DFT results

VAlB [Cmcm] was studied in PBEsol, where its Debye temperature derived from elastic moduli equals 826.9 K.
Within rSCAN, zinc blende ZnS (P = 5 GPa) is found to have an orientationally averaged effective hole mass (harmonic average) of 0.399 m0. Experimentally, ZnS (zincblende, F-43m) at ambient pressure has a hole mass of 0.59 m_e (300 K).
Within r2SCAN, Ag2SrGe2 [I4/mmm] is found to have an atomic volume of 21.5 A^3/atom. As measured, it has a volume of 21.49 Å³/atom (diffraction).
rutile SnO2 [P42/mnm] ((001) in-plane biaxial strain of +3%) was studied in PBEsol, where its CBM effective mass equals 0.18 m0. Experimentally, unstrained SnO2 (rutile, P42/mnm) has an electron mass of 0.24 m_e.
GaInN2 [R-3m] (-3% biaxial (0001) strain at constant perpendicular cell length) was studied in PBEsol, where its mean nearest-neighbour distance equals 2.143 Å, its shortest Ga–neighbor distance in the first coordination shell equals 2.105 Å and its longest center-to-vertex distance in the Ga coordination polyhedron equals 2.105 Å.
rock salt CaS was studied in PBE, where its VRH shear modulus G equals 39.26 GPa, its Hill-averaged Young's modulus equals 95.81 GPa, its elastic constant C11 equals 123.6 GPa, its elastic constant C12 equals 23.78 GPa and its elastic constant C44 equals 33.41 GPa.
wurtzite CdSe [P63mc] ((0001) in-plane biaxial strain of -1%) was studied in r2SCAN+rVV10, where its CBM effective mass equals 0.10 m0. In the lab, unstrained CdSe (wurtzite, P63mc) shows an electron mass of 0.13 m_e (300 K).
MoWTa [I4mm] was studied in r2SCAN, where its in-plane ρ_0 × λ (⊥ c) equals 9.265 10⁻¹⁶ Ω m² and its ρλ figure of merit for c-axis transport equals 11.41 10⁻¹⁶ Ω m².